- V2S3 in R-3c, No. 167, at 4 GPa: r²SCAN lattice constant a 5.619 angstrom, c-axis length 16.57 angstrom, crystallographic density D_x 4.356 g cm⁻³, avg. NN distance r_NN 2.307 angstrom, shortest center-to-vertex distance in the V coordination polyhedron 2.307 angstrom, maximum first-shell V–neighbour separation r_max 2.364 angstrom; vs observed: V2S3 (monoclinic) at ambient pressure: density 4.7 g/cm³
- AuSr2 in Fm-3m, No. 225: LDA bulk modulus K 31 GPa
- YSi2 in P6/mmm, +1.6% uniaxial strain along [0001], other dimensions held: LDA (remark: without LO-TO splitting) maximum zone-center phonon frequency (no LO-TO splitting) 424 cm-1
- SrYZn2Ga2 in P-3m1: HISS calculated band gap 0.0 eV
- LaRhSi in P4/nmm: BEEF-vdW enthalpy of formation -0.9 eV atom⁻¹
- InZnZrHf in I4/mmm, No. 139, at 10 GPa: PET-MAD-S 1.6 (machine-learned potential) lowest zone-centre optic mode frequency (negative when imaginary) 99.89 cm-1
- Ba2HfZrAu4Ga4 in Imm2: SevenNet-l3i5 (machine-learned potential) transverse wave speed c_T in a polycrystalline solid 1.388 km s⁻¹, Debye temperature from elastic wave velocities 161.8 K
- TaW3 in Immm, +1% biaxial strain in the (001) plane: r²SCAN electronic DOS in a window of about ±0.2 eV centered on the Fermi energy 0.351 states/eV per atom, Fermi velocity averaged over the Fermi surface 7.833 10⁵ m/s, E_strained − E_unstrained 4.774 meV/atom, avg. in-plane stress (+ = tension) 4.556 GPa
- FeB in Pnma, No. 62, in the unit cell of VB: OFR2 magnetic moment 1.0 Bohr magnetons per atom; vs observed: unstrained FeB (beta-FeB type, Pnma): saturation moment per atom 0.55 μB (4 K, magnetometry)
- Ru2YAsSi in I4mm, No. 107: HSE06 (remark: doubtful: it includes the strain energy of another functional's geometry) enthalpy of formation -1.1 eV atom⁻¹
- Bi2Sb2SSeTe4 in Cm, No. 8, uniaxial [001] strain of +1%: LDA calculated minimum direct band gap 0.393 eV
- Y3MgC in Pm-3m, No. 221, uniaxial [110] strain of +2%: AM05 mean atomic volume 24 A^3/atom
- MoIr5 in Cmmm: PBEsol Debye temperature from elastic wave velocities 455.5 K
- PdB2O4 in C2/c, No. 15, in the unit cell of ZnB2O4: r2SCAN+rVV10 electronic DOS in a window of about ±0.4 eV centered on the Fermi energy 0.326 states/eV per atom
- Ag5Ca in F-43m, No. 216: PBEsol bulk modulus K 85 GPa
- AuRb2Br in R-3m, No. 166, in the unit cell of Rb2AuCl: GAM (remark: without LO-TO splitting) maximum zone-center phonon frequency (no LO-TO splitting) 94 cm-1
- GeS in P3m1, No. 156, -1% biaxial strain parallel to (0001): PBEsol on HSE06 bands+SOC (remark: doubtful) cross-plane electron mobility (normal to the strained plane, 300 K) 74.73 cm² V⁻¹ s⁻¹
- Ag2CaS2 in P-3m1, No. 164: TASK calculated band gap 2.0 eV
- SrPtO3 in Imma, +2% biaxial strain in the (100) plane: HSE06 lowest zone-centre optic mode frequency (negative when imaginary) 115.9 cm-1
- ScSb2Se2S2Br in C2/m, No. 12, uniaxial [010] strain of +2%: LDA E_strained − E_unstrained 2.276 meV/atom, longitudinal stress in uniaxial tension (+) or compression (−) 1.572 GPa
- AlCdInSc in Pmmm, No. 47: WC electronic DOS in a window of about ±0.2 eV centered on the Fermi energy 0.355 states/eV per atom
- MgTiN2 in R-3m, at 4.5 GPa: MS-PBEl mean atomic volume 10 A^3/atom
- Al5P2As3 in I-4m2, No. 119: r2SCAN+D3(BJ) (remark: doubtful) effective mass of electrons 0.33 mₑ
- SrKCO3F in P-6m2, No. 187, -3% biaxial strain parallel to (0001): HSE06@PBE calculated band gap 6.0 eV; vs observed: unstrained SrKCO3F (P-6m2): optical gap 6.36 eV (single crystal, UV transmission cut-off wavelength)